crystal	symmetry	system	measured	functional	remark	result
GeBi₄Te₇	P3̄m1, trigonal	-1.5% [11̄00] uniaxial strain	unstrained GeBi4Te7 (P-3m1): band gap 0.22 eV (0 K, intrinsic conductivity against temperature)	LDA	-	theoretical smallest direct gap 0.401 eV
FeCo₄Ni	P3m1, trigonal	-	-	SevenNet-0 (machine-learned potential)	-	cell volume per atom 10.9 Å³ per atom
WSe3	P4/ncc	-3% biaxial strain in the (001) plane, other dimensions held	-	HSE06	doubtful: the step to a band edge, which was taken from another method's bands, may not hold here	theoretical E_gap 0.49 eV
Pb2MoO5	C2/m	-	-	LAK	-	theoretical smallest direct gap 3.356 eV
epsilon-Cu3Sn	Pmmn	-	Cu3Sn (phase not stated): band gap 0 eV (a metal, no gap)	PW91	-	theoretical E_gap 0.00 eV
anatase (TiO₂)	-	pressure: 9 GPa	TiO2 (I41/amd) at ambient pressure: a = 3.787, c = 9.539 Å (powder X-ray diffraction); TiO2 (anatase, I41/amd) at ambient pressure: density 3.9 g/cm³ (specific gravity)	PBEsol	-	a 3.752 Å; lattice parameter c 9.221 Å; density 4.087 g/cm^3; mean nearest-neighbor separation 1.908 Å; Ti-site bond length averaged over the 6 nearest neighbours 1.924 Å
TiGeO4	Cmmm	at 7.5 GPa	-	PBE0	-	theoretical E_gap 3.57 eV
InGa	C2/m	-	-	RPBE	-	density of states N(E) averaged over approximately E_F ± 0.2 eV 0.428 states/eV per atom; ⟨v_F⟩ 13.13 10⁵ m/s; energy per atom referenced to the CsCl-type structure 4.86 meV per atom
HfTiO4	I41md	at 15 GPa	-	r²SCAN	-	cell volume per atom 10.8 Å³ per atom
InGaBAs₃	P3m1, trigonal	-	-	SevenNet-0 (machine-learned potential)	without LO-TO splitting	highest Γ-point phonon frequency 457 1/cm
Ge₃Si₃N₈	R3, rhombohedral	biaxial ε_∥ = -3.6%, (0001) plane	-	HSE06@PBE	-	theoretical E_gap 4.64 eV
VGeAl	Fdd2, orthorhombic	-	-	SevenNet-l3i5 (machine-learned potential)	-	enthalpy of formation -0.31 eV/atom